Computed values

Formula, Symmetry, Functional, Remark, Result, measured
trimagnesium diborate, Pnnm, r2SCAN meta-GGA, -, a 4.499 angstrom; lattice parameter b 5.390 angstrom; c lattice constant 8.411 angstrom, "a = 4.497, b = 5.398, c = 8.416 Å (diffraction, on the paper's own axes)"
SnZrNi₂, Fm3̄m, PBE+D3, -, a 6.242 angstrom, "a = 6.27 Å (MnCu2Al type (Heusler), X-ray powder diffraction)"
lutetium(III) nitride, Fm3̄m, DFT (PBEsol), -, a 4.711 angstrom, a = 4.756 Å (rock salt)
NiLa, Cmcm, r²SCAN+rVV10, -, a 3.798 angstrom; lattice parameter b 10.882 angstrom; c lattice constant 4.309 angstrom, "a = 3.907, b = 10.81, c = 4.396 Å (on the paper's own axes)"
Ni₅Pr, P6/mmm, AM05, -, a 4.900 angstrom; c lattice constant 3.911 angstrom, "a = 4.95, c = 3.97 Å (Zn5Ca type)"
cubic V₄GaSe₈, -, DFT (PBE), -, a 10.236 angstrom, "a = 10.141 Å (cubic lacunar spinel, powder, 300 K, x-ray diffraction)"
A15 AuNb₃, -, DFT (PBEsol), -, a 5.175 angstrom, a = 5.2 Å (A15)
orthorhombic zinc monoantimonide, -, DFT-LDA, -, a 6.092 angstrom; lattice parameter b 7.574 angstrom; c lattice constant 7.970 angstrom, "a = 6.205, b = 7.746, c = 8.103 Å (orthorhombic ZnSb, 300 K, powder XRD, on the paper's own axes)"
copper, -, HSE06+D3, -, a 3.547 angstrom, "a = 3.61 Å (fcc, 298 K)"
potassium trihydrogen selenite, Pbcn, revPBE, -, a 17.711 angstrom; lattice parameter b 6.897 angstrom; c lattice constant 6.867 angstrom, -
CoFe2O4, Imma, HSE06 hybrid DFT, -, a 5.935 angstrom; lattice parameter b 5.892 angstrom; c lattice constant 8.401 angstrom, -
M-type hexaferrite BaM, -, LAK, -, a 5.933 angstrom; c lattice constant 23.346 angstrom, "a = 5.89, c = 23.215 Å (magnetoplumbite, powder, 298 K, XRD Rietveld)"
Ag₂KSbS₄, I4̄2m, BLYP, it relaxed far from the starting structure, a 6.808 angstrom; c lattice constant 10.028 angstrom, "a = 6.886, c = 8.438 Å (diffraction)"
C40 niobium disilicide, -, r2SCAN meta-GGA, -, a 4.796 angstrom; c lattice constant 6.579 angstrom, "a = 4.785, c = 6.576 Å (CrSi2 type (C40), X-ray diffraction)"
K2S, Fm-3m, HSE06 hybrid DFT, -, a 7.415 angstrom, "a = 7.39 Å (fluorite, X-ray diffraction)"
lithium perchlorate, Pnma, revPBE+D3, -, a 8.740 angstrom; lattice parameter b 6.859 angstrom; c lattice constant 4.864 angstrom, "a = 8.657, b = 6.913, c = 4.832 Å (diffraction, on the paper's own axes)"
B4C, Cm, SCAN, -, a 8.732 angstrom; lattice parameter b 5.583 angstrom; c lattice constant 5.034 angstrom; lattice angle β 118.80 degrees, -
tetragonal iron hemiboride, -, vdW-DF2, -, a 5.135 angstrom; c lattice constant 4.331 angstrom, a = 5.078 Å (CuAl2 type)
hashemite (barium chromate(VI)), -, SCAN, -, a 9.086 angstrom; lattice parameter b 5.511 angstrom; c lattice constant 7.320 angstrom, "a = 9.117, b = 5.526, c = 7.335 Å (powder X-ray diffraction at ambient conditions, on the paper's own axes)"
pyrope (Al₂Mg₃Si₃O₁₂), -, MS2, -, a 11.432 angstrom, a = 11.457 Å (diffraction)
CsScSe₂O₆, Pnma, B3LYP, it relaxed far from the starting structure, a 18.115 angstrom; lattice parameter b 5.673 angstrom; c lattice constant 7.279 angstrom, "a = 17.48, b = 5.604, c = 6.992 Å (298 K, diffraction, on the paper's own axes)"
osmium, P6₃/mmc, rev-vdW-DF2, -, a 2.745 angstrom; c lattice constant 4.333 angstrom, a = 2.74 Å (hexagonal)
hexagonal tantalum diboride, -, vdW-DF3-opt2, -, a 3.090 angstrom; c lattice constant 3.315 angstrom, "a = 3.074, c = 3.29 Å (AlB2 type)"
SrIn2O4, Pnma, vdW-DF-cx, -, a 9.823 angstrom; lattice parameter b 3.283 angstrom; c lattice constant 11.521 angstrom, "a = 9.809, b = 3.265, c = 11.449 Å (diffraction, on the paper's own axes)"
IrEuGe₃, I4mm, rVV10, -, a 4.510 angstrom; c lattice constant 10.201 angstrom, "a = 4.43, c = 10.041 Å (tetragonal BaNiSn3-type, powder XRD)"
dimorphite (tetraarsenic trisulfide), Pnma, r2SCAN meta-GGA, -, a 9.406 angstrom; lattice parameter b 8.264 angstrom; c lattice constant 10.514 angstrom, "a = 11.21, b = 9.9, c = 6.58 Å (diffraction, on the paper's own axes)"
half-Heusler titanium nickel stannide, -, DFT (PBEsol), -, a 5.868 angstrom, a = 5.927 Å (MgAgAs type (half-Heusler))
holmium diboride, P6/mmm, r²SCAN0, -, a 3.273 angstrom; c lattice constant 3.814 angstrom, a = 3.273 Å (AlB2 type)
NiMn, P4/mmm, DFT-LDA, -, a 2.438 angstrom; c lattice constant 3.534 angstrom, "a = 2.61, c = 3.49 Å (diffraction)"
SnGeS3, P21/c, SCAN, -, a 7.431 angstrom; lattice parameter b 10.696 angstrom; c lattice constant 6.845 angstrom; lattice angle β 106.29 degrees, "b = 10.22, c = 6.873 Å (on the paper's own axes)"
Bi₂Ca, Cmcm, optB88-vdW, -, a 4.754 angstrom; lattice parameter b 17.210 angstrom; c lattice constant 4.556 angstrom, "a = 4.696, b = 17.081, c = 4.611 Å (orthorhombic ZrSi2 type, 300 K, powder XRD, on the paper's own axes)"
cubic boron nitride, -, DFT (PBE), -, a 3.625 angstrom, a = 3.615 Å (cubic (fcc))